Calculated properties

[SevenNet-l3i5+D3(BJ) (machine-learned potential)] BaCa3Te4 (P4/mmm, #123) (remark: without LO-TO splitting): highest phonon wavenumber at q = 0 (without LO–TO splitting) = 193 1/cm
[GGA-PBEsol] TiCuB (Cmcm, #63) (remark: without LO-TO splitting): highest phonon wavenumber at q = 0 (without LO–TO splitting) = 875 1/cm
[HSE06] Ag3AuTeSe (R3, #146) (remark: without LO-TO splitting): highest phonon wavenumber at q = 0 (without LO–TO splitting) = 201 1/cm
[GGA-PBEsol] scheelite-type LuVO4, +4.5% shear, axes [100] and [001] (remark: without LO-TO splitting): highest phonon wavenumber at q = 0 (without LO–TO splitting) = 828 1/cm [expt.: unstrained LuVO4 (I41/a): highest zone-centre phonon = 830 cm⁻¹ (Raman)]
[GGA-PBEsol] In3AuSb4 (I-42m, #121), in the In3GaSb4 lattice (remark: without LO-TO splitting): highest phonon wavenumber at q = 0 (without LO–TO splitting) = 167 1/cm
[GGA-PBEsol] LiCa2PSe (P4/mmm) (remark: without LO-TO splitting): highest phonon wavenumber at q = 0 (without LO–TO splitting) = 718 1/cm
[LDA] RhAl3 (Pm-3n, #223) (remark: without LO-TO splitting): highest phonon wavenumber at q = 0 (without LO–TO splitting) = 581 1/cm
[SevenNet-l3i5+D3(BJ) (machine-learned potential)] FeCuC5N6O (I4mm) (remark: without LO-TO splitting): highest phonon wavenumber at q = 0 (without LO–TO splitting) = 2278 1/cm
[r²SCAN] Pd3Nb2O8 (P-1, #2), in the Cu3Nb2O8 lattice (remark: without LO-TO splitting): highest phonon wavenumber at q = 0 (without LO–TO splitting) = 828 1/cm
[CAM-B3LYP] YGe2NbO8 (I-4) (remark: without LO-TO splitting): highest phonon wavenumber at q = 0 (without LO–TO splitting) = 823 1/cm
[SevenNet-0 (machine-learned potential)] MgInBr2Cl (P4/mmm, #123), under uniaxial strain of +3% in the [110] direction (remark: without LO-TO splitting): highest phonon wavenumber at q = 0 (without LO–TO splitting) = 284 1/cm
[GGA-PBEsol] Mg2CdZn3O6 (P3m1), +0.8% biaxial strain in the (10-10) plane (remark: without LO-TO splitting): highest phonon wavenumber at q = 0 (without LO–TO splitting) = 601 1/cm
[rVV10] Au2AsPSe8 (P1, #1) (remark: without LO-TO splitting): highest phonon wavenumber at q = 0 (without LO–TO splitting) = 419 1/cm
[PET-MAD-S 1.6+D3(BJ) (machine-learned potential)] SbAlF6 (R-3, #148) (remark: without LO-TO splitting): highest phonon wavenumber at q = 0 (without LO–TO splitting) = 559 1/cm
[r²SCAN] NbVB8 (C2/m, #12), pressurized to 6 GPa (remark: without LO-TO splitting): highest phonon wavenumber at q = 0 (without LO–TO splitting) = 910 1/cm
[GGA-PBEsol] HfZrNb2Ge2 (I4mm) (remark: without LO-TO splitting): highest phonon wavenumber at q = 0 (without LO–TO splitting) = 290 1/cm
[GGA-PBEsol] TaNb2Mo (Immm, #71) (remark: without LO-TO splitting): highest phonon wavenumber at q = 0 (without LO–TO splitting) = 243 1/cm
[r2SCAN+D3(BJ)] Zr2TiS3H3I3 (Cm, #8) (remark: without LO-TO splitting): highest phonon wavenumber at q = 0 (without LO–TO splitting) = 1171 1/cm
[PET-OMat-S (machine-learned potential)] FePt2Cd (P4/mmm) (remark: without LO-TO splitting): highest phonon wavenumber at q = 0 (without LO–TO splitting) = 242 1/cm
[GGA-PBEsol] VFeO3 (R3, #146) (remark: without LO-TO splitting): highest phonon wavenumber at q = 0 (without LO–TO splitting) = 563 1/cm
[r²SCAN] La3YS6 (P3m1, #156), ε_biax = -1.5% in the (11-20) plane, all other strains zero (remark: without LO-TO splitting): highest phonon wavenumber at q = 0 (without LO–TO splitting) = 299 1/cm
[MACE-MPA-0 (machine-learned potential)] Pb2CuAuO4 (P4/mmm, #123), in the Ba2CuAuO4 lattice (remark: without LO-TO splitting): highest phonon wavenumber at q = 0 (without LO–TO splitting) = 543 1/cm
[PET-OMat-S (machine-learned potential)] NbRh3Ga2 (P4/mmm, #123), in the VRh3Ga2 lattice (remark: without LO-TO splitting): highest phonon wavenumber at q = 0 (without LO–TO splitting) = 255 1/cm
[r²SCAN] In5N2P2As (R3m, #160) (remark: without LO-TO splitting): highest phonon wavenumber at q = 0 (without LO–TO splitting) = 526 1/cm
[GGA-PBEsol] In2Ga3NAs4 (R3m, #160), ε_biax = +3% in the (0001) plane, all other strains zero (remark: without LO-TO splitting): highest phonon wavenumber at q = 0 (without LO–TO splitting) = 551 1/cm
[GGA-PBEsol] Hf2Ir (P4/mmm, #123) (remark: without LO-TO splitting): highest phonon wavenumber at q = 0 (without LO–TO splitting) = 180 1/cm
[GGA-PBEsol] ScZrIr2 (Cmmm, #65) (remark: without LO-TO splitting): highest phonon wavenumber at q = 0 (without LO–TO splitting) = 276 1/cm
[r²SCAN] KSrP (R-3m, #166) (remark: without LO-TO splitting): highest phonon wavenumber at q = 0 (without LO–TO splitting) = 252 1/cm
[MACE-MPA-0 (machine-learned potential)] LaRh2Si2C (I4/mmm, #139), in the LaRh2Si2N lattice (remark: without LO-TO splitting): highest phonon wavenumber at q = 0 (without LO–TO splitting) = 1066 1/cm
[HSE06] Sr2Mn2OTe2F2 (I4/mmm, #139) (remark: without LO-TO splitting): highest phonon wavenumber at q = 0 (without LO–TO splitting) = 361 1/cm
[r²SCAN] Y2C3N6 (C2/m, #12), +2.4% equibiaxial strain in (001) (remark: without LO-TO splitting): highest phonon wavenumber at q = 0 (without LO–TO splitting) = 2088 1/cm
[GGA-PBEsol] Mg2Sn3 (R-3m, #166) (remark: without LO-TO splitting): highest phonon wavenumber at q = 0 (without LO–TO splitting) = 210 1/cm